{"formula": "lithium scandium vanadium oxide LiScVO4", "sg": "No. 74", "xc": "DFT (r2SCAN)", "remark": "without scattering by spins", "phononic thermal conductivity κ_ph parallel to the crystallographic a axis at room temperature from the BTE at the r2SCAN level [W/mK]": 8.01, "phonon thermal conductivity along b at room temperature from r²SCAN Boltzmann transport calculations [W/mK]": 6.28, "r2SCAN BTE lattice thermal conductivity along c at room temperature [W/mK]": 7.38, "average LTC at room temperature excluding isotope scattering, from r2SCAN Boltzmann transport calculations [W/mK]": 7.24, "max. principal κ_L (300 K, BTE, r2SCAN) [W/mK]": 8.01}
{"formula": "AgCuCdSiTe4", "sg": "No. 82", "xc": "DFT (r2SCAN)", "phononic thermal conductivity κ_ph parallel to the crystallographic a axis at room temperature from the BTE at the r2SCAN level [W/mK]": 2.02, "phonon thermal conductivity along b at room temperature from r²SCAN Boltzmann transport calculations [W/mK]": 2.02, "r2SCAN BTE lattice thermal conductivity along c at room temperature [W/mK]": 2.00, "r2SCAN BTE mean free path Λ_50 at 50% thermal conductivity accumulation at room temperature [nm]": 94.5, "average LTC at room temperature excluding isotope scattering, from r2SCAN Boltzmann transport calculations [W/mK]": 2.04, "four-phonon (4ph) share of scattering among the phonons responsible for heat transport at room temperature from the Peierls–Boltzmann equation in r2SCAN [%]": 17.9}
{"formula": "Ag2HgSnTe3S", "sg": "Cm", "xc": "r2SCAN+rVV10", "phononic thermal conductivity κ_ph parallel to the crystallographic a axis at room temperature from the BTE at the r2SCAN level [W/mK]": 0.38, "phonon thermal conductivity along b at room temperature from r²SCAN Boltzmann transport calculations [W/mK]": 0.41, "r2SCAN BTE lattice thermal conductivity along c at room temperature [W/mK]": 0.39, "r2SCAN BTE mean free path Λ_50 at 50% thermal conductivity accumulation at room temperature [nm]": 20.4, "average LTC at room temperature excluding isotope scattering, from r2SCAN Boltzmann transport calculations [W/mK]": 0.39, "four-phonon (4ph) share of scattering among the phonons responsible for heat transport at room temperature from the Peierls–Boltzmann equation in r2SCAN [%]": 38.3}
{"formula": "calcium vanadium oxide Ca2V2O7", "sg": "No. 2", "xc": "r2SCAN+rVV10", "phononic thermal conductivity κ_ph parallel to the crystallographic a axis at room temperature from the BTE at the r2SCAN level [W/mK]": 2.58, "phonon thermal conductivity along b at room temperature from r²SCAN Boltzmann transport calculations [W/mK]": 2.11, "r2SCAN BTE lattice thermal conductivity along c at room temperature [W/mK]": 2.06, "r2SCAN BTE mean free path Λ_50 at 50% thermal conductivity accumulation at room temperature [nm]": 6.8, "average LTC at room temperature excluding isotope scattering, from r2SCAN Boltzmann transport calculations [W/mK]": 2.33, "four-phonon (4ph) share of scattering among the phonons responsible for heat transport at room temperature from the Peierls–Boltzmann equation in r2SCAN [%]": 14.4}
{"formula": "stannite Cu2CdSiTe4", "xc": "DFT (r2SCAN)", "phononic thermal conductivity κ_ph parallel to the crystallographic a axis at room temperature from the BTE at the r2SCAN level [W/mK]": 5.28, "phonon thermal conductivity along b at room temperature from r²SCAN Boltzmann transport calculations [W/mK]": 5.28, "r2SCAN BTE lattice thermal conductivity along c at room temperature [W/mK]": 4.12, "r2SCAN BTE mean free path Λ_50 at 50% thermal conductivity accumulation at room temperature [nm]": 114.2, "average LTC at room temperature excluding isotope scattering, from r2SCAN Boltzmann transport calculations [W/mK]": 4.97, "four-phonon (4ph) share of scattering among the phonons responsible for heat transport at room temperature from the Peierls–Boltzmann equation in r2SCAN [%]": 17.0}
{"formula": "wurtzite-stannite Cu2CdSiSe4", "xc": "DFT (r2SCAN)", "phononic thermal conductivity κ_ph parallel to the crystallographic a axis at room temperature from the BTE at the r2SCAN level [W/mK]": 3.11, "phonon thermal conductivity along b at room temperature from r²SCAN Boltzmann transport calculations [W/mK]": 2.21, "r2SCAN BTE lattice thermal conductivity along c at room temperature [W/mK]": 3.25, "r2SCAN BTE mean free path Λ_50 at 50% thermal conductivity accumulation at room temperature [nm]": 140.5, "average LTC at room temperature excluding isotope scattering, from r2SCAN Boltzmann transport calculations [W/mK]": 2.88, "four-phonon (4ph) share of scattering among the phonons responsible for heat transport at room temperature from the Peierls–Boltzmann equation in r2SCAN [%]": 14.0}
{"formula": "cadmium beryllium selenide CdBeSe2", "sg": "No. 33", "xc": "r2SCAN+rVV10", "phononic thermal conductivity κ_ph parallel to the crystallographic a axis at room temperature from the BTE at the r2SCAN level [W/mK]": 6.00, "phonon thermal conductivity along b at room temperature from r²SCAN Boltzmann transport calculations [W/mK]": 7.11, "r2SCAN BTE lattice thermal conductivity along c at room temperature [W/mK]": 6.53, "r2SCAN BTE mean free path Λ_50 at 50% thermal conductivity accumulation at room temperature [nm]": 246.0, "average LTC at room temperature excluding isotope scattering, from r2SCAN Boltzmann transport calculations [W/mK]": 6.70, "four-phonon (4ph) share of scattering among the phonons responsible for heat transport at room temperature from the Peierls–Boltzmann equation in r2SCAN [%]": 10.8}
{"formula": "Ag3Hg2In3Te8", "sg": "P-4", "xc": "r2SCAN+rVV10", "phononic thermal conductivity κ_ph parallel to the crystallographic a axis at room temperature from the BTE at the r2SCAN level [W/mK]": 0.74, "phonon thermal conductivity along b at room temperature from r²SCAN Boltzmann transport calculations [W/mK]": 0.74, "r2SCAN BTE lattice thermal conductivity along c at room temperature [W/mK]": 0.60, "r2SCAN BTE mean free path Λ_50 at 50% thermal conductivity accumulation at room temperature [nm]": 29.6, "average LTC at room temperature excluding isotope scattering, from r2SCAN Boltzmann transport calculations [W/mK]": 0.69, "four-phonon (4ph) share of scattering among the phonons responsible for heat transport at room temperature from the Peierls–Boltzmann equation in r2SCAN [%]": 35.0}
{"formula": "sodium niobium sulfide NaNbS2", "sg": "No. 194", "xc": "DFT (r2SCAN)", "phononic thermal conductivity κ_ph parallel to the crystallographic a axis at room temperature from the BTE at the r2SCAN level [W/mK]": 18.91, "phonon thermal conductivity along b at room temperature from r²SCAN Boltzmann transport calculations [W/mK]": 18.91, "r2SCAN BTE lattice thermal conductivity along c at room temperature [W/mK]": 4.64, "r2SCAN BTE mean free path Λ_50 at 50% thermal conductivity accumulation at room temperature [nm]": 36.7, "average LTC at room temperature excluding isotope scattering, from r2SCAN Boltzmann transport calculations [W/mK]": 14.23, "four-phonon (4ph) share of scattering among the phonons responsible for heat transport at room temperature from the Peierls–Boltzmann equation in r2SCAN [%]": 7.7}
{"formula": "Ga8BiAs7", "sg": "F-43m", "xc": "DFT (r2SCAN)", "phononic thermal conductivity κ_ph parallel to the crystallographic a axis at room temperature from the BTE at the r2SCAN level [W/mK]": 18.41, "phonon thermal conductivity along b at room temperature from r²SCAN Boltzmann transport calculations [W/mK]": 18.41, "r2SCAN BTE lattice thermal conductivity along c at room temperature [W/mK]": 18.41, "r2SCAN BTE mean free path Λ_50 at 50% thermal conductivity accumulation at room temperature [nm]": 112.7, "average LTC at room temperature excluding isotope scattering, from r2SCAN Boltzmann transport calculations [W/mK]": 18.65, "four-phonon (4ph) share of scattering among the phonons responsible for heat transport at room temperature from the Peierls–Boltzmann equation in r2SCAN [%]": 9.0}
{"formula": "cubic CdO2", "xc": "DFT (r2SCAN)", "phononic thermal conductivity κ_ph parallel to the crystallographic a axis at room temperature from the BTE at the r2SCAN level [W/mK]": 9.78, "phonon thermal conductivity along b at room temperature from r²SCAN Boltzmann transport calculations [W/mK]": 9.78, "r2SCAN BTE lattice thermal conductivity along c at room temperature [W/mK]": 9.78, "r2SCAN BTE mean free path Λ_50 at 50% thermal conductivity accumulation at room temperature [nm]": 48.0, "average LTC at room temperature excluding isotope scattering, from r2SCAN Boltzmann transport calculations [W/mK]": 9.96, "four-phonon (4ph) share of scattering among the phonons responsible for heat transport at room temperature from the Peierls–Boltzmann equation in r2SCAN [%]": 7.2}
{"formula": "mercury cadmium zinc selenide HgCd2Zn2Se5", "sg": "No. 119", "xc": "DFT (r2SCAN)", "phononic thermal conductivity κ_ph parallel to the crystallographic a axis at room temperature from the BTE at the r2SCAN level [W/mK]": 1.51, "phonon thermal conductivity along b at room temperature from r²SCAN Boltzmann transport calculations [W/mK]": 1.51, "r2SCAN BTE lattice thermal conductivity along c at room temperature [W/mK]": 0.53, "r2SCAN BTE mean free path Λ_50 at 50% thermal conductivity accumulation at room temperature [nm]": 7.9, "average LTC at room temperature excluding isotope scattering, from r2SCAN Boltzmann transport calculations [W/mK]": 1.21, "four-phonon (4ph) share of scattering among the phonons responsible for heat transport at room temperature from the Peierls–Boltzmann equation in r2SCAN [%]": 30.0}
{"formula": "SrNd4Si3O13", "sg": "No. 173", "xc": "DFT (r2SCAN)", "phononic thermal conductivity κ_ph parallel to the crystallographic a axis at room temperature from the BTE at the r2SCAN level [W/mK]": 1.72, "phonon thermal conductivity along b at room temperature from r²SCAN Boltzmann transport calculations [W/mK]": 1.72, "r2SCAN BTE lattice thermal conductivity along c at room temperature [W/mK]": 1.90, "r2SCAN BTE mean free path Λ_50 at 50% thermal conductivity accumulation at room temperature [nm]": 28.4, "average LTC at room temperature excluding isotope scattering, from r2SCAN Boltzmann transport calculations [W/mK]": 1.79, "four-phonon (4ph) share of scattering among the phonons responsible for heat transport at room temperature from the Peierls–Boltzmann equation in r2SCAN [%]": 15.0}
{"formula": "PbSnTe2", "sg": "R-3m", "xc": "r2SCAN+rVV10", "phononic thermal conductivity κ_ph parallel to the crystallographic a axis at room temperature from the BTE at the r2SCAN level [W/mK]": 1.15, "phonon thermal conductivity along b at room temperature from r²SCAN Boltzmann transport calculations [W/mK]": 1.15, "r2SCAN BTE lattice thermal conductivity along c at room temperature [W/mK]": 1.11, "r2SCAN BTE mean free path Λ_50 at 50% thermal conductivity accumulation at room temperature [nm]": 3.0, "average LTC at room temperature excluding isotope scattering, from r2SCAN Boltzmann transport calculations [W/mK]": 1.14, "four-phonon (4ph) share of scattering among the phonons responsible for heat transport at room temperature from the Peierls–Boltzmann equation in r2SCAN [%]": 19.0, "measured": "Pb0.5Sn0.5Te (alloy, Fm-3m): thermal conductivity 0.77 W/(m K) (295 K, less the electrons' part)"}
{"formula": "PtSi3P2", "sg": "No. 1", "xc": "DFT (r2SCAN)", "phononic thermal conductivity κ_ph parallel to the crystallographic a axis at room temperature from the BTE at the r2SCAN level [W/mK]": 27.34, "phonon thermal conductivity along b at room temperature from r²SCAN Boltzmann transport calculations [W/mK]": 29.86, "r2SCAN BTE lattice thermal conductivity along c at room temperature [W/mK]": 27.61, "r2SCAN BTE mean free path Λ_50 at 50% thermal conductivity accumulation at room temperature [nm]": 399.8, "average LTC at room temperature excluding isotope scattering, from r2SCAN Boltzmann transport calculations [W/mK]": 28.58, "four-phonon (4ph) share of scattering among the phonons responsible for heat transport at room temperature from the Peierls–Boltzmann equation in r2SCAN [%]": 2.2}
{"formula": "calcium manganese sulfide Ca2MnS3", "sg": "No. 62", "xc": "r2SCAN+rVV10", "remark": "without scattering by spins", "phononic thermal conductivity κ_ph parallel to the crystallographic a axis at room temperature from the BTE at the r2SCAN level [W/mK]": 2.07, "phonon thermal conductivity along b at room temperature from r²SCAN Boltzmann transport calculations [W/mK]": 3.17, "r2SCAN BTE lattice thermal conductivity along c at room temperature [W/mK]": 1.47, "average LTC at room temperature excluding isotope scattering, from r2SCAN Boltzmann transport calculations [W/mK]": 2.25, "max. principal κ_L (300 K, BTE, r2SCAN) [W/mK]": 3.17}
{"formula": "Cu2SiSe3", "sg": "No. 9", "xc": "r2SCAN+rVV10", "phononic thermal conductivity κ_ph parallel to the crystallographic a axis at room temperature from the BTE at the r2SCAN level [W/mK]": 3.97, "phonon thermal conductivity along b at room temperature from r²SCAN Boltzmann transport calculations [W/mK]": 4.00, "r2SCAN BTE lattice thermal conductivity along c at room temperature [W/mK]": 4.13, "r2SCAN BTE mean free path Λ_50 at 50% thermal conductivity accumulation at room temperature [nm]": 155.3, "average LTC at room temperature excluding isotope scattering, from r2SCAN Boltzmann transport calculations [W/mK]": 4.02, "four-phonon (4ph) share of scattering among the phonons responsible for heat transport at room temperature from the Peierls–Boltzmann equation in r2SCAN [%]": 14.9}
{"formula": "Na2ZnGeO4", "sg": "Pc", "xc": "DFT (r2SCAN)", "phononic thermal conductivity κ_ph parallel to the crystallographic a axis at room temperature from the BTE at the r2SCAN level [W/mK]": 6.38, "phonon thermal conductivity along b at room temperature from r²SCAN Boltzmann transport calculations [W/mK]": 5.14, "r2SCAN BTE lattice thermal conductivity along c at room temperature [W/mK]": 7.21, "r2SCAN BTE mean free path Λ_50 at 50% thermal conductivity accumulation at room temperature [nm]": 59.3, "average LTC at room temperature excluding isotope scattering, from r2SCAN Boltzmann transport calculations [W/mK]": 6.43, "four-phonon (4ph) share of scattering among the phonons responsible for heat transport at room temperature from the Peierls–Boltzmann equation in r2SCAN [%]": 10.0}
{"formula": "B4 MgSe", "xc": "DFT (r2SCAN)", "phononic thermal conductivity κ_ph parallel to the crystallographic a axis at room temperature from the BTE at the r2SCAN level [W/mK]": 23.56, "phonon thermal conductivity along b at room temperature from r²SCAN Boltzmann transport calculations [W/mK]": 23.56, "r2SCAN BTE lattice thermal conductivity along c at room temperature [W/mK]": 27.61, "r2SCAN BTE mean free path Λ_50 at 50% thermal conductivity accumulation at room temperature [nm]": 86.7, "average LTC at room temperature excluding isotope scattering, from r2SCAN Boltzmann transport calculations [W/mK]": 27.49, "four-phonon (4ph) share of scattering among the phonons responsible for heat transport at room temperature from the Peierls–Boltzmann equation in r2SCAN [%]": 18.4}
{"formula": "InSiSe3", "sg": "P-31m", "xc": "r2SCAN+rVV10", "phononic thermal conductivity κ_ph parallel to the crystallographic a axis at room temperature from the BTE at the r2SCAN level [W/mK]": 4.26, "phonon thermal conductivity along b at room temperature from r²SCAN Boltzmann transport calculations [W/mK]": 4.26, "r2SCAN BTE lattice thermal conductivity along c at room temperature [W/mK]": 1.54, "r2SCAN BTE mean free path Λ_50 at 50% thermal conductivity accumulation at room temperature [nm]": 53.2, "average LTC at room temperature excluding isotope scattering, from r2SCAN Boltzmann transport calculations [W/mK]": 3.39, "four-phonon (4ph) share of scattering among the phonons responsible for heat transport at room temperature from the Peierls–Boltzmann equation in r2SCAN [%]": 5.3}
{"formula": "copper zinc aluminum selenide CuZn2AlSe4", "sg": "No. 121", "xc": "r2SCAN+rVV10", "phononic thermal conductivity κ_ph parallel to the crystallographic a axis at room temperature from the BTE at the r2SCAN level [W/mK]": 9.35, "phonon thermal conductivity along b at room temperature from r²SCAN Boltzmann transport calculations [W/mK]": 9.35, "r2SCAN BTE lattice thermal conductivity along c at room temperature [W/mK]": 9.79, "r2SCAN BTE mean free path Λ_50 at 50% thermal conductivity accumulation at room temperature [nm]": 175.8, "average LTC at room temperature excluding isotope scattering, from r2SCAN Boltzmann transport calculations [W/mK]": 9.69, "four-phonon (4ph) share of scattering among the phonons responsible for heat transport at room temperature from the Peierls–Boltzmann equation in r2SCAN [%]": 15.1}
{"formula": "potassium gadolinium chloride K2GdCl5", "sg": "No. 62", "xc": "r2SCAN+rVV10", "remark": "without scattering by spins", "phononic thermal conductivity κ_ph parallel to the crystallographic a axis at room temperature from the BTE at the r2SCAN level [W/mK]": 0.71, "phonon thermal conductivity along b at room temperature from r²SCAN Boltzmann transport calculations [W/mK]": 1.13, "r2SCAN BTE lattice thermal conductivity along c at room temperature [W/mK]": 0.75, "average LTC at room temperature excluding isotope scattering, from r2SCAN Boltzmann transport calculations [W/mK]": 0.87, "max. principal κ_L (300 K, BTE, r2SCAN) [W/mK]": 1.13}
{"formula": "perovskite HoScO3", "xc": "DFT (r2SCAN)", "phononic thermal conductivity κ_ph parallel to the crystallographic a axis at room temperature from the BTE at the r2SCAN level [W/mK]": 2.85, "phonon thermal conductivity along b at room temperature from r²SCAN Boltzmann transport calculations [W/mK]": 2.94, "r2SCAN BTE lattice thermal conductivity along c at room temperature [W/mK]": 2.86, "r2SCAN BTE mean free path Λ_50 at 50% thermal conductivity accumulation at room temperature [nm]": 26.4, "average LTC at room temperature excluding isotope scattering, from r2SCAN Boltzmann transport calculations [W/mK]": 2.89, "four-phonon (4ph) share of scattering among the phonons responsible for heat transport at room temperature from the Peierls–Boltzmann equation in r2SCAN [%]": 16.3}
{"formula": "CsIn5S8", "sg": "C2/m", "xc": "r2SCAN+rVV10", "phononic thermal conductivity κ_ph parallel to the crystallographic a axis at room temperature from the BTE at the r2SCAN level [W/mK]": 0.71, "phonon thermal conductivity along b at room temperature from r²SCAN Boltzmann transport calculations [W/mK]": 1.31, "r2SCAN BTE lattice thermal conductivity along c at room temperature [W/mK]": 0.72, "r2SCAN BTE mean free path Λ_50 at 50% thermal conductivity accumulation at room temperature [nm]": 4.4, "average LTC at room temperature excluding isotope scattering, from r2SCAN Boltzmann transport calculations [W/mK]": 0.92, "four-phonon (4ph) share of scattering among the phonons responsible for heat transport at room temperature from the Peierls–Boltzmann equation in r2SCAN [%]": 23.6}